{"compound": "Na3BiS4", "space_group": "I-43m", "method": "r2SCANh", "calculated minimum direct band gap [eV]": 1.819}
{"compound": "gallium nitride (GaN)", "system": "[0001]–[1-100] shear strain: +3%", "experimental value": "unstrained GaN (wurtzite, P63mc): band gap = 3.4 eV (at Γ)", "method": "HSE06", "calculated minimum direct band gap [eV]": 3.118}
{"compound": "Zr2N2Se", "space_group": "P63/mmc", "system": "+1% biaxial strain in the (0001) plane, other dimensions held", "method": "HISS", "calculated minimum direct band gap [eV]": 2.889, "strain energy per atom [meV per atom]": 3.903, "mean in-plane stress σ_∥ (positive = tensile) [GPa]": 4.049}
{"compound": "K2TlVSe4", "space_group": "I-42m", "method": "DD-PBE0", "calculated minimum direct band gap [eV]": 2.463}
{"compound": "tetragonal SrC2", "space_group": "I4/mmm", "system": "-1.2% biaxial strain in the (110) plane", "method": "TASK", "calculated minimum direct band gap [eV]": 3.340}
{"compound": "Cd2Pb2SeTe3", "space_group": "R3m", "system": "at the lattice parameters of Cd2Hg2SeTe3", "method": "GW (G₀W₀@r2SCAN)", "calculated minimum direct band gap [eV]": 1.492}
{"compound": "MgZnHfTiN4", "space_group": "P2/m", "system": "-1.2% (001) biaxial strain", "method": "HSE06", "calculated minimum direct band gap [eV]": 1.836}
{"compound": "MgHgSn2P4", "space_group": "I-4", "system": "+0.8% [001] uniaxial strain", "method": "PBEsol", "calculated minimum direct band gap [eV]": 0.524}
{"compound": "Mg2Cd3S5", "space_group": "R-3m", "system": "+2% (10-10) biaxial strain", "method": "SCAN0", "calculated minimum direct band gap [eV]": 3.304}
{"compound": "MgCdZn2S4", "space_group": "R3m", "method": "HSE06", "calculated minimum direct band gap [eV]": 2.802}
{"compound": "SnPt2S4Se2", "space_group": "P3m1", "system": "-3% [1-100] uniaxial strain", "method": "DD-PBE0", "calculated minimum direct band gap [eV]": 1.371}
{"compound": "KSrTlCl6", "space_group": "P312", "method": "HISS", "calculated minimum direct band gap [eV]": 4.340}
{"compound": "InSbO3", "space_group": "R3m", "system": "pressure: 4.5 GPa", "method": "HSE06", "calculated minimum direct band gap [eV]": 4.866}
{"compound": "CuPt-ordered InAlP2", "space_group": "R3m", "system": "at 6 GPa", "experimental value": "Al0.5In0.5P (alloy, F-43m): smallest direct gap = 2.69 eV (film, 5 K)", "method": "RS-DDH", "calculated minimum direct band gap [eV]": 2.689}
{"compound": "lead bromide (PbBr2)", "space_group": "P3m1", "experimental value": "PbBr2 (Pnma): optical gap = 3.93 eV (8 K, two-photon excitation spectroscopy)", "method": "r2SCAN+rVV10", "calculated minimum direct band gap [eV]": 2.882}
{"compound": "Cu3VS2Te2", "space_group": "Cmm2", "method": "M06", "calculated minimum direct band gap [eV]": 2.389}